DFT results

Crystal  Space group  Case  lab value  Theory  Remark  Result
barium copper selenide (BaCu2Se2)  I4_1/amd  -  -  r2SCAN meta-GGA  -  static dielectric constant 11.6
HgSn2ZnTe4  C2/m  -  -  PET-MAD-S 1.6 (machine-learned potential)  -  bulk modulus 44 GPa
MnCo2Sn3 intermetallic  Cmmm  +1% biaxial strain in the (100) plane  -  DFT (PBEsol)  without LO-TO splitting  highest zone-center phonon frequency 265 cm⁻¹
Ba2H2Se  P-3m1  at 4 GPa  -  DFT (PBEsol)  -  volume 23.8 Å³ per atom
TiAg  P4/mmm  -  volume = 17.17 Å³/atom (diffraction)  HSE06 hybrid DFT  -  volume 17.0 Å³ per atom
titanium tantalum carbide (TiTa5C3)  R3  -  -  DFT (PBEsol)  -  formation energy -0.67 eV per atom
tantalum cobalt carbide (Ta8Co3C)  P422  -  -  DFT (PBEsol)  without LO-TO splitting  highest zone-center phonon frequency 376 cm⁻¹
Ba4Sr6PdPt intermetallic  C2/m  -  -  WC  -  volume 43.8 Å³ per atom
CuGaZn intermetallic  P4/nmm  -  -  WC  -  computed band gap 0.00 eV
CdIn2Te4  I4/m  -  CdIn2Te4 (I-4): smallest direct gap = 1.25 eV  HSE06 hybrid DFT  -  computed smallest direct gap 1.322 eV
barium antimonide (Ba3Sb2)  P-3m1  -  -  PET-OMat-S (machine-learned potential)  -  elastic constant C44 15.22 GPa; Poisson's ratio (Hill average) 0.304; longitudinal speed of sound in a polycrystal 2.861 km/s; transverse speed of sound in a polycrystal 1.519 km/s; elastic Debye temperature 141.5 K
chalcopyrite BeSiN2  I-42d  -  -  PBEsol on HSE06 bands with spin–orbit coupling  doubtful  electron mobility at 300 K (mean over directions) 1337 cm²/(V s); electron mobility at 300 K (along c) 779.6 cm²/(V s); electron mobility at 300 K (in the strained plane, on average) 1198 cm²/(V s)
calcium gallium selenide (CaGa2Se4)  I422  -  CaGa2Se4 (Fddd): volume = 25.00 Å³/atom (diffraction)  r2SCAN meta-GGA  -  volume 25.4 Å³ per atom
indium gallium aluminum antimonide (InGaAl2Sb4)  P3m1  -  -  PET-MAD-S 1.6 (machine-learned potential)  -  lowest optical phonon at the zone centre (negative if imaginary) 34.83 cm⁻¹; mean lattice thermal conductivity at 300 K 14.99 W/(m K); lattice thermal conductivity across the c axis at 300 K 17.73 W/(m K); lattice thermal conductivity along the c axis at 300 K 9.518 W/(m K); mean lattice thermal conductivity at 300 K with a single isotope of each element 15.21 W/(m K)
B1 InN  -  -  -  GAM  -  density of states within about 0.2 eV of the Fermi level 0.152 states/eV per atom; mean Fermi velocity 2.627 10⁵ m/s
scandium aluminum nitride (ScAl2N3)  I-4m2  at 10 GPa  -  DFT (PBEsol)  -  volume 11.1 Å³ per atom
Ag2MgSe4Si  I-42m  -  -  N12-SX  without LO-TO splitting  highest zone-center phonon frequency 426 cm⁻¹
W4CuAl5 intermetallic  P4/mmm  -  -  PET-OMat-S (machine-learned potential)  -  formation energy 0.15 eV per atom
SeTe2Ti3  R32  on the lattice of Zr3Te2Se  -  DFT (PBEsol)  without LO-TO splitting  highest zone-center phonon frequency 223 cm⁻¹
Zr2VIn3  R-3m  -  -  r2SCAN meta-GGA  -  formation energy -0.20 eV per atom
wurtzite BeO  P63mc  -1.5% uniaxial strain along [0001]  unstrained BeO (P63mc): volume = 6.90 Å³/atom (diffraction)  WC  -  volume 6.9 Å³ per atom
GeSi3  C2/m  -  -  PET-OMat-S (machine-learned potential)  -  volume 21.1 Å³ per atom
Rb2KWS4  I-42m  -  -  r2SCAN+SOC  -  formation energy -1.14 eV per atom
potassium chloride (KCl2)  I4/mmm  -  -  DFT (PBEsol)  -  volume 31.4 Å³ per atom